Computed values

| Formula | Space group | Case | observed | Method | Remark | E_f [eV/atom] |
|---|---|---|---|---|---|---|
| Cs2MnO3Rb | P212121 | - | - | PBE+U | - | -1.6 |
| Ag2FI | R-3m | - | - | PET-MAD-S 1.6 (machine-learned potential) | doubtful: it relaxed to a cell whose proportions differ from the given one's by over 8% | -0.8 |
| Au4BiIn | R3 | - | - | r²SCAN | - | 0.0 |
| C2NbSi | P3m1 | - | - | PET-OMat-S (machine-learned potential) | - | 0.0 |
| CdClPSn | P3m1 | - | - | optB88-vdW | doubtful: it includes the strain energy of another functional's geometry | -0.2 |
| CsCl-type AuTi | - | - | - | GGA-PBEsol | - | -0.4 |
| Al6MoTi2 | C222 | - | - | PET-OMat-S (machine-learned potential) | - | -0.2 |
| GaAlN2 | Pmn21 | - | - | r²SCAN | - | -1.2 |
| ordered Pd2Ge0.75Si0.25 | Pmm2 | - | - | GGA-PBEsol | - | -0.5 |
| fluorite-type PtAl2 | Fm-3m | - | formation enthalpy = -252 kJ/mol (quoted from the de Boer and Pretorius compilations) | optB88-vdW | - | -1.0 |
| Hg2Te3Zn | I-4m2 | - | - | GGA-PBEsol | - | -0.2 |
| HfTa2ZrSi4 | Pmm2 | - | - | LDA | - | -0.4 |
| K4Ga4SSe7 | P3m1 | - | - | PET-OMat-S (machine-learned potential) | doubtful: it includes the strain energy of another functional's geometry | -0.1 |
| CGe4NbSi4 | R3m | - | - | PET-OMat-S (machine-learned potential) | doubtful: it includes the strain energy of another functional's geometry | 0.3 |
| C4Ge4Si7Ta | P3m1 | - | - | LDA | doubtful: it includes the strain energy of another functional's geometry | 0.2 |
| Ge3Si2Sn | I-4m2 | - | - | SCAN | doubtful: it includes the strain energy of another functional's geometry | 0.1 |
| CaCuF3 | P2/m | - | - | PET-MAD-S 1.6 (machine-learned potential) | - | -2.9 |
| KO2SV | P4mm | - | - | GGA-PBEsol | - | -1.8 |
| ordered Hg3P0.5As1.5 | R-3m | - | - | GGA-PBEsol | - | 0.3 |
| Ge3PbSSe3 | Pm | - | - | LDA | doubtful: it includes the strain energy of another functional's geometry | -0.3 |
| CsRbPt3S4 | Cmmm | - | - | LAK | doubtful: it includes the strain energy of another functional's geometry | -1.0 |
| ordered Zr0.25Ti0.75Si | Pm | - | - | LDA | - | -0.9 |
| WO3 | Im-3 | - | WO3 (P21/c): formation enthalpy = -200.84 kcal/mol (298 K, yellow form) | GGA-PBEsol | - | -2.1 |
| MoS2Te2W | - | nanosheet | - | GGA-PBEsol | - | -0.5 |
| NbO6Sn2 | P-3m1 | - | - | MACE-MPA-0 (machine-learned potential) | doubtful: it relaxed to a cell whose proportions differ from the given one's by over 8% | -1.9 |
| ordered In0.5Sc0.5N | P3m1 | - | - | GGA-PBE | - | -0.8 |
| Ga3NPSb | P3m1 | - | - | WC | doubtful: it includes the strain energy of another functional's geometry | 0.0 |
| Cd2InO5Sc | P63/mmc | - | - | LDA | doubtful: it includes the strain energy of another functional's geometry | -2.0 |
| ordered Ti0.5Zr0.5O2 | R-3m | - | ZrTiO4 (Pbcn): formation enthalpy = -2024.1 kJ/mol (298 K) | MACE-MPA-0 (machine-learned potential) | - | -3.2 |
| AgAlPtRu | P-43m | - | - | r²SCAN | doubtful: it includes the strain energy of another functional's geometry | -0.2 |
| ordered In0.25Ga0.75Te | P3m1 | - | - | revTPSS | doubtful: it includes the strain energy of another functional's geometry | -0.3 |
| AlFe3O6 | R3 | - | - | GGA-PBEsol | - | -1.8 |